{"compound": "intermetallic RhCo4Ag", "space_group": "P-6", "system": "ε_biax = +3% in the (10-10) plane", "method": "DFT (PBE)", "lattice constant c [angstrom]": 4.313, "theoretical density [g/cm^3]": 9.367, "average distance from each atom to its closest neighbor [angstrom]": 2.525, "shortest Rh–neighbor distance in the first coordination shell [angstrom]": 2.558, "longest Rh bond length in the first coordination shell [angstrom]": 2.715, "strain along the (10-10) plane normal [%]": -2.339}
{"compound": "famatinite (Cu3SbS4)", "system": "ε_biax = +3% in the (100) plane", "measured": "unstrained Cu3SbS4 (famatinite, I-42m): a = 5.38, c = 10.76 Å, density 4.69 g/cm³ (299 K, X-ray cell volume)", "method": "r2SCAN meta-GGA", "lattice constant c [angstrom]": 11.06, "theoretical density [g/cm^3]": 4.629, "average distance from each atom to its closest neighbor [angstrom]": 2.323, "shortest S–neighbor distance in the first coordination shell [angstrom]": 2.303, "longest S bond length in the first coordination shell [angstrom]": 2.454, "strain along the (100) plane normal [%]": -3.821}
{"compound": "CuAu-ordered AlGaAs2", "space_group": "P-4m2", "system": "uniaxially strained by +3% along [100]", "method": "DFT-LDA", "lattice constant c [angstrom]": 5.530, "theoretical density [g/cm^3]": 4.552, "average distance from each atom to its closest neighbor [angstrom]": 2.434, "shortest As–neighbor distance in the first coordination shell [angstrom]": 2.434, "longest As bond length in the first coordination shell [angstrom]": 2.457, "average strain perpendicular to the loading direction [%]": -0.739}
{"compound": "BiSb3Se2Te4", "space_group": "R3m", "system": "-4.5% biaxial strain in the (0001) plane", "method": "PBE+D3(BJ)", "lattice constant c [angstrom]": 61.67, "theoretical density [g/cm^3]": 7.154, "average distance from each atom to its closest neighbor [angstrom]": 2.964, "shortest Bi–neighbor distance in the first coordination shell [angstrom]": 3.007, "longest Bi bond length in the first coordination shell [angstrom]": 3.041, "strain along the (0001) plane normal [%]": 4.823}
{"compound": "lithium platinum fluoride LiPtF6", "space_group": "R-3", "system": "uniaxially strained by +1% along [0001]", "measured": "unstrained LiPtF6 (R-3): a = 5.027, c = 13.656 Å (299 K, synchrotron powder XRD)", "method": "DFT (PBE)", "lattice constant c [angstrom]": 13.81, "theoretical density [g/cm^3]": 4.949, "average distance from each atom to its closest neighbor [angstrom]": 1.939, "shortest Li–neighbor distance in the first coordination shell [angstrom]": 2.050, "longest Li bond length in the first coordination shell [angstrom]": 2.050, "average strain perpendicular to the loading direction [%]": -0.402}
{"compound": "gallium aluminum phosphide GaAlP2", "space_group": "P-4m2", "system": "ε_biax = -1.6% in the (100) plane", "method": "DFT (PBEsol)", "lattice constant c [angstrom]": 5.363, "theoretical density [g/cm^3]": 3.318, "average distance from each atom to its closest neighbor [angstrom]": 2.337, "shortest Ga–neighbor distance in the first coordination shell [angstrom]": 2.336, "longest Ga bond length in the first coordination shell [angstrom]": 2.352, "strain along the (100) plane normal [%]": 1.036}
{"compound": "K2ClBr", "space_group": "R-3m", "system": "-1.5% uniaxial strain along [11-20]", "method": "DFT (PBE)", "lattice constant c [angstrom]": 22.75, "theoretical density [g/cm^3]": 2.334, "average distance from each atom to its closest neighbor [angstrom]": 3.223, "shortest Br–neighbor distance in the first coordination shell [angstrom]": 3.302, "longest Br bond length in the first coordination shell [angstrom]": 3.313, "average strain perpendicular to the loading direction [%]": 0.460}
{"compound": "NaInO2", "space_group": "R-3m", "system": "-1% uniaxial strain along [11-20]", "measured": "unstrained NaInO2 (CsCl2I type, R-3m): a = 3.235, c = 16.35 Å", "method": "DFT (PBEsol)", "lattice constant c [angstrom]": 16.43, "theoretical density [g/cm^3]": 5.687, "average distance from each atom to its closest neighbor [angstrom]": 2.259, "shortest In–neighbor distance in the first coordination shell [angstrom]": 2.203, "longest In bond length in the first coordination shell [angstrom]": 2.216, "average strain perpendicular to the loading direction [%]": 0.258}